At the r2SCAN0 level, perovskite CsCaCl$_{3}$ shows a calculated band gap of 7.89 eV.

According to r2SCAN+U+rVV10, TlFeCl3F in Amm2 has a calculated least direct gap of 1.58 eV.

According to DD-RSH-CAM, K3MgH5 in I4/mcm has a calculated band gap of 6.26 eV.

According to r2SCAN+rVV10, half-Heusler ScPdSb has a bulk modulus of 113 GPa.

According to PBEsol, YBeScO$_{4}$ in Pnma (compare: mixture) has a volume in PBEsol of 11.49 Å³ per atom and a formation energy in PBEsol of -3.389 eV per atom.

At the PBE level, RuBeSi in I4mm shows a density of 6.77 g/cm³, an energy above competing phases of 55 meV/atom, a cohesive energy of 5.58 eV/atom and a states at Fermi level of 0.02 per eV per atom.

At the r2SCAN+rVV10 level, NiNbSe$_{3}$ in C2/m shows a volume of 20.8 Å³ per atom.

At the r2SCAN level, Y$_{2}$In in P6$_{3}$/mmc shows a shear modulus of 30 GPa and a Young's modulus of 76 GPa.

At the PBE level, K$_{3}$CuO$_{2}$ in P4$_{2}$/mnm shows a net magnetic moment of 0.00 μB per atom.

According to HSE06, Pb$_{2}$InO$_{3}$Br in P222$_{1}$ has a calculated band gap of 2.40 eV.

According to r2SCAN, HgF$_{2}$ in I4$_{1}$/amd has a calculated band gap of 1.56 eV.

According to r2SCAN, cubic SrF$_{2}$ in Fm$\bar{3}$m has a net magnetic moment of 0.00 μB per atom.

According to PBE, Cu$_{3}$VTe$_{4}$ in P$\bar{4}$3m has a calculated least direct gap of 0.89 eV.

According to r2SCAN, K$_{4}$NbSb$_{3}$O$_{12}$ in R$\bar{3}$m has a volume of 14.6 Å³ per atom.

According to HSE06, Cu$_{2}$Ti$_{3}$O$_{7}$ in P$\bar{1}$ has a formation energy of -2.45 eV per atom.

According to r2SCAN, Ba(ClO$_{4}$)$_{2}$ in C2/m has a net magnetic moment of 0.00 μB per atom.

According to r2SCAN, La$_{2}$Fe$_{3}$Co$_{2}$Ni$_{12}$ in R$\bar{3}$m has a lead of parallel spins over the best other order of 68 meV per magnetic atom.

According to PBE, LiLa$_{4}$CuO$_{8}$ in Cmmm has a volume of 13.3 Å³ per atom. Experimentally, LiLa4CuO8 (Cmmm) has a volume of 12.96 Å³/atom (diffraction).

At the r2SCAN level, Mo$_{4}$NiH$_{5}$ in I4/m shows a volume of 8.3 Å³ per atom.

At the r2SCAN level, half-Heusler LiGaSi shows a net magnetic moment of 0.00 μB per atom.

According to r2SCAN+rVV10, LaMg3Sb3 in R3m has a formation energy of -0.77 eV per atom.

According to phonons alone in PBEsol, at 300 K, Th$_{4}$Si$_{3}$Cl$_{2}$ in P$\bar{3}$m1 has a mean free path of electrons at 300 K of 4.5 nm.

According to r2SCAN, RaAg3(PO4)2 in C2/m has a formation energy of -1.82 eV per atom.

According to PBE, SrAlGeH in P3m1 has a net magnetic moment of 0.00 μB per atom.

According to r2SCAN+rVV10, BaRh2Sb2 in P4/nmm has a net magnetic moment of 0.07 μB per atom.

At the r2SCAN level, La2U2O9 in P-3m1 shows a net magnetic moment of 0.00 μB per atom.

According to r2SCAN+U, CoVCl$_{6}$ in C2 has a calculated band gap of 0.99 eV.

At the PBE level, Ti$_{6}$RhIr in P2/m (spin polarisation off) shows a volume of 15.8 Å³ per atom.

According to PBE, ZrOS in P63mc has a volume of 19.4 Å³ per atom. In experiments on ZrOS (P213), the volume is 15.40 Å³/atom (diffraction).

According to r2SCAN+U, Rb$_{2}$CoO$_{3}$ in C2/m has a calculated least direct gap of 1.83 eV.

According to HSE06, Cs3TaSe4 in Pnma has a calculated least direct gap of 3.33 eV, a calculated band gap with spin-orbit coupling of 3.29 eV, a density of 4.51 g/cm³ and an energy above competing phases of -185 meV/atom.

At the r2SCAN level, CaGdAu$_{2}$Ge$_{2}$ in P3m1 shows a volume of 21.7 Å³ per atom.